Computed values

| Compound | Space group | System | Functional | Remark | Result | experiment |
|---|---|---|---|---|---|---|
| NiPd₂In₃ | P3m1 | - | PBEsol+DMFT | - | largest screened d-shell local moment in the paramagnetic phase 0.217 μ_B; highest instantaneous on-site magnetic moment of the d electrons 0.985 μ_B; mass enhancement factor 1.399 | - |
| DyFe₃B₂ | P6/mmm | +6.75% shear deformation between [11-20] and [0001] | DFT-HSE06 | - | theoretical E_gap 0.00 eV | - |
| In₇P₅As₂ | I-4m2 | +4.5% biaxial strain parallel to (100) | B1WC | doubtful: the k-mesh, or the interpolation on it, may be too coarse | theoretical direct band gap 0.278 eV | - |
| Pb₂OF₂ | P4₂/nmc | - | DFT-r2SCAN | - | volume per atom 18.8 A^3/atom | volume 19.02 Å³/atom (diffraction) |
| Rb₃KCu₂Sb₂ | Pm | - | GLLB-SC | - | electron effective mass 0.57 m0 | - |
| CeCu₂Si₂ | I4/mmm | - | SevenNet-0 (machine-learned potential) | - | volume per atom 16.3 A^3/atom | volume 16.59 Å³/atom (198 K, diffraction) |
| ZnN₂ | C2/m | in the unit cell of HgN₂ | HSEsol+SOC | - | theoretical direct band gap 1.214 eV | - |
| K₃NaAg₂SbBi | Pm | Pm site ordering, fraction of unlike pairs = 48% | DFT-r2SCAN | doubtful: a label or description may not fit the structure that was computed | theoretical E_gap 1.16 eV | - |
| Rb2CdSi | Cmcm | - | DFT-r2SCAN | - | electron effective mass 0.55 m0 | - |
| SrAg₃Al₂ | P6/mmm | -1.5% axial strain in the [0001] direction | r²SCAN+rVV10 | - | electronic DOS in a window of about ±0.2 eV centered on the Fermi energy 0.465 states/eV per atom; uniaxial stress (tension positive) -1.602 GPa | - |
| β-Ge3N4 | P63/m | +1% biaxial strain in the (11-20) plane | DFT-r2SCAN | - | volume per atom 12.5 A^3/atom | - |
| Ti₁₀PdPt | C2/m | - | DFT-r2SCAN | - | volume per atom 16.4 A^3/atom | - |
| Hf2Sn3S6Se4 | P3m1 | at 1 GPa | r²SCAN+D3(BJ) | - | harmonic mean of the directional hole effective masses 0.347 m0 | - |
| C12H14N4O2 | P21/c | at 3 GPa | rVV10 | doubtful | harmonic mean of the directional hole effective masses 6.275 m0 | - |
| CsHg₂GaTe₄ | I222 | in the unit cell of CsHg₂InTe₄ | DD-r²SCANH | - | theoretical direct band gap 2.310 eV | - |
| Bi₂Sb₂Te₃S₃ | Pm | - | HSE06+D3 | - | volume per atom 30.0 A^3/atom | - |
| Lu2CCl2 | R-3m | - | TASK | - | electron effective mass 0.52 m0 | - |
| CaPbTe₂ | P4/mmm | - | DFT-PBEsol | - | C13 9.98 GPa; C33 102.9 GPa; C44 13.25 GPa; Poisson's ratio (Voigt–Reuss–Hill average) 0.262; longitudinal wave velocity of the polycrystalline aggregate 3.417 km/s; transverse elastic wave velocity in the polycrystal 1.939 km/s | - |
| copper aluminate spinel | - | -0.5% axial strain in the [111] direction | DFT-PBEsol | - | volume per atom 9.4 A^3/atom | unstrained CuAl2O4 (Fd-3m): volume 9.33 Å³/atom (diffraction) |
| KAg₂PCl₆ | R3 | - | rev-vdW-DF2 | - | theoretical E_gap 2.23 eV | - |
| Cs₄In₄As₃P | P1 | - | DFT-HSE06 | - | volume per atom 35.4 A^3/atom | - |
| Co₂FeB₂ | P4/mbm | - | DFT-PBEsol | - | volume per atom 8.2 A^3/atom | - |
| Ca₄GeTe₂S₃ | C2 | -1.6% axial strain in the [100] direction | DFT-r2SCAN | - | strain energy 1.845 meV per atom; uniaxial stress (tension positive) -1.314 GPa | - |
| KSbF6 | Fm-3m | +1% uniaxial strain along [001] | DFT-PBEsol | - | strain energy 0.004 meV per atom; uniaxial stress (tension positive) 0.374 GPa | - |
| NbAu₂ | P6/mmm | -1.5% biaxial strain parallel to (11-20) | rev-vdW-DF2 | - | volume per atom 17.0 A^3/atom | unstrained NbAu2 (P6/mmm): volume 16.89 Å³/atom (diffraction) |
| Ti2Cu2Co2ZnAl | P-4m2 | - | r²SCAN+rVV10 | - | E_form -0.27 eV per atom | - |
| PbSiN₂ | I-42d | - | WC | - | volume per atom 13.5 A^3/atom | - |
| COSe | R3m | - | rVV10 | - | C33 42.82 GPa; C44 3.07 GPa; Poisson's ratio (Voigt–Reuss–Hill average) 0.273 | - |
| TiIr2 | Pnma | - | HSEsol | - | volume per atom 14.1 A^3/atom | - |
| Zr₂N₂Te | Immm | - | PET-OMat-S (machine-learned potential) | - | E_form -1.47 eV per atom | - |
| Cu₂Ga₂STe₃ | Pc | P1 site ordering, fraction of unlike pairs = 42% | MACE-MPA-0 (machine-learned potential) | - | isotropic shear modulus μ (Hill approximation) 22.33 GPa; modulus of elasticity (Hill average) 58.22 GPa; highest Γ-point phonon frequency of the simulation cell 268.9 cm⁻¹; ΔE vs. C2 order 7.531 meV per atom; Poisson's ratio (Voigt–Reuss–Hill average) 0.304; longitudinal wave velocity of the polycrystalline aggregate 3.812 km/s | - |
| Ca2CdZnSe4 | Fmm2 | - | DFT-r2SCAN | - | a-axis length 8.734 Å; b 8.740 Å; c-axis lattice parameter 12.69 Å; crystallographic density Dx 3.937 g/cm³; mean nearest-neighbour distance 2.597 Å | - |